{"formula": "trigonal ReTiSSe₃", "sg": "P3m1", "xc": "GGA-PBEsol", "net spin moment [μB per atom]": 0.08}
{"formula": "orthorhombic NiIr", "sg": "Pmmn", "xc": "GGA-PBEsol", "atomic volume [Å³ per atom]": 12.4}
{"formula": "orthorhombic RuB₂", "sg": "Pmmn", "case": "biaxially strained by +0.5% in the (010) plane", "observed": "unstrained RuB2 (Pmmn): electron–phonon coupling constant = 0.45 (polycrystal, by McMillan's formula, McMillan formula)", "xc": "GGA-PBEsol", "e-ph coupling constant": 0.404, "conduction-electron mean free path at 300 K [nm]": 7.764}
{"formula": "rhombohedral GaCuMgSr", "sg": "R3m", "xc": "r²SCAN", "e-ph resistivity at 300 K (I ∥ ab) [micro-ohm cm]": 18.28, "ρc (phonon-limited, 300 K) [micro-ohm cm]": 61.67, "e-ph coupling constant": 0.476, "conduction-electron mean free path at 300 K [nm]": 6.800}